Simulation summary

- VPtSi (space group P63/mmc): LDA net magnetic moment 0.0 μB per atom
- IrAg2CuAl4 (space group P3m1, No. 156), uniaxially strained by +1.6% along [11-20]: PET-MAD-S 1.6 (machine-learned potential) volume 16 Å³ per atom
- Ba2Mg3Al (space group R-3m, No. 166): OFR2 density of states within about 0.2 eV of the Fermi level 0.836 states/eV per atom
- WZ InAs, uniaxially strained by +0.8% along [0001]: vdW-DF2 volume 33 Å³ per atom [measured: unstrained InAs (F-43m): volume 27.79 Å³/atom (diffraction)]
- Hf2TiS5Se (space group Cm): rVV10 volume 22 Å³ per atom
- Cd2STe (space group R3m, No. 160): PBEsol volume 29 Å³ per atom
- BaPtSn3 (space group I4mm, No. 107): optPBE-vdW formation energy -0.7 eV per atom
- PbGe7 (space group I-42m): LDA volume 24 Å³ per atom
- Mg4ZnS5 (space group I-4m2, No. 119): r²SCAN hole mass (harmonic mean over directions) 0.822 m_e
- ZnPb3S3Se (space group R3m, No. 160), at the lattice parameters of SnPb3S3Se: HISS (remark: doubtful: a control may not isolate what it is meant to, or may not be quite as described) computed smallest direct gap 1.329 eV
- TlCdRhI6 (space group P312, No. 149): revPBE0 volume 42 Å³ per atom
- V2GaC (space group R3m, No. 160): PBEsol volume 12 Å³ per atom
- AgBiF4 (space group I41/amd, No. 141), biaxially strained by +2.4% in the (001) plane: PBEsol+D3 volume 15 Å³ per atom
- Pt5Ga (space group P-62m): HSE06 density of states within about 0.2 eV of the Fermi level 0.750 states/eV per atom
- PdCuP2 (space group P-3m1, No. 164): r²SCAN lattice constant a 3.652 Å, lattice constant c 5.156 Å, density 6.468 g/cm³, mean distance to the nearest neighbour 2.460 Å, mean distance from Pd to its 8 nearest neighbours 2.515 Å
- Zr3N4 (space group C2/m, No. 12): r²SCAN mean distance from Zr to its 6 nearest neighbours 2.233 Å
- MgZnSn2P3Sb (space group P1, No. 1): r²SCAN computed band gap 0.9 eV
- PtGe (space group P3m1, No. 156): LAK density of states within about 0.2 eV of the Fermi level 0.500 states/eV per atom
- Ba3ZnO4 (space group R-3c, No. 167): LDA hole mass (harmonic mean over directions) 0.952 m_e
- MgY3N (space group Pmmm, No. 47): LDA density of states within about 0.2 eV of the Fermi level 0.754 states/eV per atom
- BaPtZn2Ge (space group I4mm, No. 107): BLYP volume 24 Å³ per atom
- Zr4SbC2As (space group P-6m2, No. 187): r2SCAN+SOC (remark: doubtful: the average over energy may be far from the value at the Fermi level itself, and can even change the other way) density of states within about 0.2 eV of the Fermi level 0.517 states/eV per atom
- MgCdZn2Se4 (space group Amm2, No. 38): HSE06 computed band gap 2.3 eV
- LiGaSeS (space group I212121, No. 24), biaxially strained by -1.5% in the (001) plane: r²SCAN lattice constant a 5.572 Å, lattice constant b 5.700 Å, lattice constant c 10.74 Å, density 3.656 g/cm³, mean distance to the nearest neighbour 2.353 Å, longest distance from S to its first shell of neighbours 2.423 Å
- Cu2ZnGeS3Te (space group Cm, No. 8), +3% [001]/[010] shear strain: HSE06 lowest optical phonon at the zone centre (negative if imaginary) 71.10 cm⁻¹
- Ti4PtAg (space group P4/mmm, No. 123): MACE-MPA-0 (machine-learned potential) elastic constant C44 93.99 GPa, Poisson's ratio (Hill average) 0.335, longitudinal speed of sound in a polycrystal 5.040 km/s, transverse speed of sound in a polycrystal 2.513 km/s, elastic Debye temperature 328.8 K
- TlTeS (space group P1, No. 1), biaxially strained by +2.25% in the (001) plane: MS1 volume 34 Å³ per atom
- Ba4Mn4Sn3Ge (space group I4mm, No. 107): r²SCAN (remark: not the ground state) bulk modulus 33 GPa
- Na2CaPbCl6 (space group R3, No. 146): r²SCAN formation energy -2.1 eV per atom
- FrCdI3 (space group Pm-3m): PBEsol density of states within about 0.4 eV of the Fermi level 0.576 states/eV per atom, shear modulus (Hill average) 10.65 GPa, Young's modulus (Hill average) 27.69 GPa, elastic constant C11 41.44 GPa, elastic constant C12 13.99 GPa, elastic constant C44 8.98 GPa
- K2LiIrCl6 (space group I4/m): optB88-vdW mean electron effective mass 1.20 electron masses
- AlInN2 (space group Pmn21, No. 31): vdW-DF2 computed band gap 0.8 eV [measured: Al0.5In0.5N (alloy, wurtzite, P63mc): optical gap 2.56 eV (film, sputtered on sapphire, degenerate n-type 10^20-10^21 cm-3, Burstein-Moss shifted)]